Computed values

crystal & symmetry & system & experiment & theory & remark & result \\
\hline
Cd2Ni3Y3N2 & R-3m & lattice parameters set to Y3Ni3Zn2N2 values & - & r2SCAN & - & mean distance to the nearest neighbour 2.174 Å; mean distance from the Cd site to its first shell of neighbours 2.574 Å \\
Al4Ni2MoTi & Pmm2 & - & - & rev-vdW-DF2 & - & computed band gap 0.0 eV \\
Pt2SnSe6 & C2/m & uniaxial [010] strain of +1%, laterally clamped & - & LDA & - & computed smallest direct gap 0.922 eV \\
FeNa6S4 & P63mc & - & - & SOGGA & - & magnetic moment 0.4 μB per atom \\
Co6TaZrSc4 & I4/mmm & - & - & HSE06 & - & computed band gap 0.0 eV \\
ordered Zn0.75Hg0.25Se & Pmm2 & Pm ordered phase & - & HSE06 & - & volume 25 Å³ per atom \\
rock salt MoC & - & - & - & r2SCAN & - & volume 10 Å³ per atom \\
CsKGe2Sb2 & P3m1 & on the lattice of CsKGe2As2 & - & HSE06 & - & onset of strong absorption (10 per μm) 2.198 eV; reflectance at 589 nm 35.90 %; refractive index at 589 nm 3.952; extinction coefficient at 589 nm 0.376; refractive index at 193 nm 1.065; extinction coefficient at 193 nm 2.097 \\
Cd6HgTe7 & I-4m2 & - & - & Stillinger-Weber (force field) & without LO-TO splitting & highest zone-center phonon 203 cm⁻¹ \\
Mo5VTa2 & I4/mmm & - & - & r2SCAN+SOC & - & volume 16 Å³ per atom \\
WZr8 & I4/mmm & +1% (001) biaxial strain & - & r2SCAN & - & strain normal to the (001) plane -1.134 % \\
AuCoBa2N2 & Pmmm & - & - & r2SCAN & doubtful: it includes the strain energy of another functional's geometry & formation energy -0.5 eV per atom \\
CdI2-type VTe2 & - & +3% (0001) biaxial strain & - & LDA+SOC & - & density of states within about 0.2 eV of the Fermi level 0.910 states/eV per atom; largest spin moment on one atom 0.842 μB; largest orbital moment on one atom, in size 0.004 μB \\
CuS & F-43m & - & CuS (covellite, P63/mmc): formation enthalpy -50.6 kJ/mol (298 K) & TM & - & formation energy -0.1 eV per atom \\
MoMnIr2 & P4/mmm & - & - & v2-sregTM & doubtful & density of states within about 0.2 eV of the Fermi level 0.548 states/eV per atom; mean Fermi velocity 5.192 10⁵ m/s; spin polarisation near the Fermi level -15.57 %; largest spin moment on one atom 2.032 μB \\
SiO2 & P6322 & [11-20] axis strained uniaxially by -2.4% & - & PBEsol & doubtful: the cells may differ in a second way, such as a distortion that only some of them made, so their differences needn't come from the stated change & hole mass (harmonic mean over directions) 1.981 m_e; energy relative to the unstrained cell 0.809 meV/atom; uniaxial stress, positive in tension -0.831 GPa \\
Bi2CF2 & P-3m1 & - & - & r2SCAN+rVV10 & - & volume 17 Å³ per atom \\
Al2VTi3N2 & P-6m2 & - & - & PBEsol & - & formation energy -1.2 eV per atom \\
AgBC4PN3 & R3m & [11-20] axis strained uniaxially by +2.4% & - & HSE06 & doubtful & hole mass (harmonic mean over directions) 2.645 m_e \\
NiCo2Mo3Si3 & P3m1 & [1-100] axis strained uniaxially by -1% & - & PET-OMat-S (machine-learned potential) & - & volume 14 Å³ per atom \\
V2InGe & P4/mmm & - & - & PET-OMat-S (machine-learned potential) & - & formation energy 0.1 eV per atom \\
B6P3NSb2 & P3m1 & - & - & LAK & - & formation energy 0.2 eV per atom \\
TaW3S6Se2 & P3m1 & - & - & GFN1-xTB (tight binding) & without LO-TO splitting & highest zone-center phonon 440 cm⁻¹ \\
MnPdY & Pmma & - & - & WC & not the ground state; doubtful & density of states within about 0.2 eV of the Fermi level 0.781 states/eV per atom \\
V3NP & I4/mcm & - & - & PBEsol & - & lowest optical phonon at the zone centre (negative if imaginary) 77.18 cm⁻¹ \\
Sn2RuZr4Hf2 & Amm2 & - & - & rVV10 & - & density of states within about 0.2 eV of the Fermi level 1.037 states/eV per atom \\
Mg4PdCu2 & R-3m & - & - & MACE-MPA-0 (machine-learned potential) & - & shear modulus (Hill average) 27.56 GPa; Young's modulus (Hill average) 70.67 GPa; elastic constant C11 95.38 GPa; elastic constant C12 47.32 GPa; elastic constant C13 28.30 GPa; elastic constant C33 90.67 GPa \\
ordered Cd0.4Zn0.6S0.2Te0.8 & R3m & under +6.75% shear between [1-100] and [11-20] & - & HSE06 & - & mean distance to the nearest neighbour 2.584 Å; shortest distance from Te to its first shell of neighbours 2.631 Å; longest distance from Te to its first shell of neighbours 2.807 Å \\
SrLiSb & P63/mmc & - & - & optPBE-vdW & - & hole mass (harmonic mean over directions) 0.207 m_e; shear modulus (Hill average) 27.91 GPa; Young's modulus (Hill average) 65.72 GPa; elastic constant C11 80.15 GPa; elastic constant C12 14.40 GPa \\
ordered Mg0.5Zn0.5Se & Pmc21 & - & - & SG4 & - & computed band gap 1.8 eV \\
GaP & Pa-3 & lattice parameters set to GaAs values & unstrained GaP (F-43m): shear modulus 55.3 GPa (isotropic average of measured elastic constants), Young's modulus 140 GPa, Poisson's ratio 0.31 (single crystal) & PBEsol & - & shear modulus (Hill average) 46.50 GPa; Young's modulus (Hill average) 103.0 GPa; elastic constant C11 106.8 GPa; elastic constant C12 12.11 GPa; elastic constant C44 45.93 GPa; Poisson's ratio (Hill average) 0.107 \\
Sr4Si3O10 & I4/mmm & - & - & r2SCAN & - & formation energy -3.1 eV per atom \\